Simulation summary

Formula	Theory	Maximum magnetic moment on an individual atom [Bohr magnetons]	Js [T]	E(lowest non-FM order) − E(FM) [meV per magnetic atom]	lab value
FeVO4-II	r²SCAN+U	3.99	0.00	-23	FeVO4 (P-1): ordered moment 4.51 μB (for Fe, the largest of three sites, along the ellipse's major axis, at 2 K, by neutron diffraction)